r2SCAN meta-GGA predicts that ZrOS (space group F-43m) has a calculated smallest direct gap of 1.924 eV. DFT (PBEsol) predicts that cubic Rb2KInF6 (+3.6% biaxial strain in the (001) plane) has a volume of 20.1 Å^3/atom. Experimentally, unstrained Rb2KInF6 (Fm-3m) has a volume of 18.78 Å³/atom (298 K, diffraction).